Calculated properties

* La₂LuScO₆ (P-6m2, hexagonal): MACE-MPA-0 (machine-learned potential) volume 19.4 Å³/atom
* Ag₃Sb₁₁ (Cm, monoclinic): HSE06 volume 33.9 Å³/atom
* HfZrZnAg (P4mm, tetragonal): PET-MAD-S 1.6 (machine-learned potential) (remark: doubtful: it relaxed to a cell whose proportions differ from the given one's by over 8%) shear modulus (Hill average) 38.78 GPa, Young's modulus (Hill average) 103.3 GPa, elastic constant C11 129.7 GPa, elastic constant C12 96.59 GPa, elastic constant C13 81.76 GPa, elastic constant C33 145.9 GPa
* AgLa₂Y (P4mm, tetragonal): HISS+SOC theoretical band gap 0.00 eV
* alpha-FeSi₂, under biaxial strain of -2.4% in the (001) plane: LDA (remark: without LO-TO splitting) highest zone-center phonon frequency 559 cm-1
* Rb₂PdSeS (C2/m, monoclinic): HSE06 transverse speed of sound in a polycrystal 1.818 km/s, elastic Debye temperature 198.3 K
* LiSc₂In (Cmcm, orthorhombic): PET-OMAD-S (machine-learned potential) formation energy -0.26 eV/atom
* Ni2CuAl (I4/mmm): MACE-MPA-0 (machine-learned potential) formation energy -0.38 eV/atom; vs experiment: Ni2CuAl (alloy, Pm-3m): formation enthalpy = -155.6 kJ/mol (high-temperature direct reaction calorimetry)